Computed values

Formula	Space group	Case	observed	Theory	Remark	Result
orthorhombic AlGa2BP4	Pmm2	-	-	r2SCAN+D3(BJ)	-	density 2.897 g cm⁻³; ⟨d_NN⟩ 2.098 Å; lattice parameter a 3.703 Å; b-axis lattice constant 7.131 Å; lattice constant c 6.537 Å; average distance from the P site to its first coordination shell 2.111 Å
MoSSe	-	2D form	-	HSE03	doubtful	WF 4.43 eV
hexagonal Co3Nb3Ge2Si	P-62m	-2% isotropic strain within the (10-10) plane	-	GGA-PBEsol	-	average DOS within approximately ±0.2 eV of the Fermi level 0.819 states/eV per atom; spin polarisation near the Fermi level -10.73 %; largest local magnetic moment (spin contribution) 0.326 Bohr magnetons; E_strain 13.38 meV per atom; mean in-plane stress (negative in compression) -7.457 GPa
tetragonal LiCl	I4/mmm	-	-	r2SCAN+D3(BJ)	doubtful	⟨d_NN⟩ 2.435 Å; shortest Li–X distance (X any atom) 2.435 Å
trigonal Co8Ta3Ti	P3m1	-1.5% [0001] uniaxial strain	-	LDA	-	average strain perpendicular to the loading direction 0.418 %
β-SrSi2	-	-	volume = 22.63 Å³/atom (diffraction)	MACE-MPA-0 (machine-learned potential)	-	cell volume per atom 22.7 A^3/atom
geversite (PtSb2)	-	+1% isotropic strain within the (001) plane	unstrained PtSb2 (Pa-3): volume = 22.28 Å³/atom (diffraction)	r²SCAN	-	cell volume per atom 23.3 A^3/atom
trigonal MoSnS2Se2	P3m1	-	-	LDA (VWN)	-	average DOS within approximately ±0.2 eV of the Fermi level 0.267 states/eV per atom
In2GaAlO6	R3	+1.5% biaxial strain in the (11-20) plane	-	HSE06@PBE	-	calculated E_gap 3.52 eV
orthorhombic SiO2	P212121	+0.75% isotropic strain within the (100) plane	-	PET-OMAD-S (machine-learned potential)	-	E_strain 0.243 meV per atom; mean in-plane stress (negative in compression) 0.329 GPa
orthorhombic Ba2Mn2Sb3Bi	Immm	-	-	PET-OMat-S (machine-learned potential)	-	lowest zone-center optical phonon frequency (negative if imaginary) -74.03 cm⁻¹
GeSiN2O	Cm	-3% uniaxial strain along [100], other dimensions held	-	GGA-PBE	-	⟨d_NN⟩ 1.716 Å; shortest O nearest-neighbour distance 1.641 Å; longest O–X distance (X = first-shell neighbor) 1.774 Å
orthorhombic Ru3MoHf2Si3	Amm2	-	-	r²SCAN	-	enthalpy of formation -0.79 eV/atom
tetragonal YSi2NbO8	I-4	+1.5% isotropic strain within the (100) plane	-	GGA-PBEsol	-	calculated minimum vertical band gap 2.741 eV
hexagonal ReWS4	P-6m2	-	-	GGA-PBEsol	-	average DOS within approximately ±0.2 eV of the Fermi level 0.621 states/eV per atom; largest local magnetic moment (spin contribution) 0.003 Bohr magnetons
tetragonal ordered RbMg0.5Zn0.5F3	P4/mmm	+1.5% isotropic strain within the (001) plane	-	GGA-PBEsol	-	calculated E_gap 4.54 eV